Calculated properties

* Zn2Mo3O8 (P213, No. 198): an independent-particle absorption spectrum (r2SCAN, shifted to HSE06's gap) birefringence at 589 nm 0.000, refractive index at 589 nm 3.11, theoretical height of the onset of absorption above the band gap 0.06 eV
* Tl3TaO4 (P63, No. 173): r2SCAN+rVV10 largest stress-optic coefficient 33.4 per TPa, largest Brillouin figure n⁷p²/ρv 2120.7 10⁻⁹ m² s/kg
* Zr3Rh4 (R-3, No. 148): r2SCAN meta-GGA volume 17.0 Å³ per atom
* V4WO13 (Pm, No. 6): r2SCAN, of the electrons alone, at long wavelengths refractive index 2.279, birefringence 0.441
* HgAsO3 (P63/mcm, No. 193): G0W0@r2SCAN (with r2SCAN's spin-orbit coupling added) theoretical least direct gap by G0W0 with spin-orbit coupling 3.70 eV, theoretical excess of the least direct gap over the band gap by G0W0 with spin-orbit coupling 0.28 eV
* BaCaSn (Pnma): r2SCAN+rVV10 hole mass in the heaviest direction 3.92 mₑ, holes' distance to the next band at their edge 0.17 eV, electrons' least distance to the next band, among the states near their edge 0.52 eV, holes' least distance to the next band, among the states near their edge 0.00 eV, mean mass of the heavier carrier 0.82 mₑ, contrast between the electrons' and the holes' directions 10.2
* Tl2Po2O5 (I-4m2, No. 119): r2SCAN, of the electrons alone, at long wavelengths birefringence 0.180, refractive index 2.570
* IrInSn (F-43m): r2SCAN meta-GGA formation energy -0.29 eV per atom
* Ca3YbN (R3m, No. 160): r2SCAN meta-GGA formation energy -0.49 eV per atom
* Pb2O(CO3) (P212121): r2SCAN+rVV10 volume 15.1 Å³ per atom [experiment: volume 15.43 Å³/atom (diffraction)]
* YHSe (P63/mmc, No. 194): QSGW with the vertex band gap by QSGW with the vertex 3.20 eV, least direct gap by QSGW with the vertex 3.20 eV
* RbB5C (P4mm, No. 99): r2SCAN meta-GGA density 3.46 g/cm³, energy above competing phases -19 meV/atom, cohesive energy 5.73 eV/atom
* TaReC2 (P-6m2, No. 187): r2SCAN meta-GGA Fermi velocity 3.81 10⁵ m/s
* GeAsSe (C2/m, No. 12): r2SCAN+rVV10 formation energy -0.14 eV per atom
* Pt2Si (I4/mmm): r2SCAN meta-GGA volume 15.5 Å³ per atom [experiment: volume 15.49 Å³/atom (diffraction)]
* CdAu2Se4 (P-4, No. 81): r2SCAN, of the electrons alone, at long wavelengths birefringence 1.023, refractive index 3.325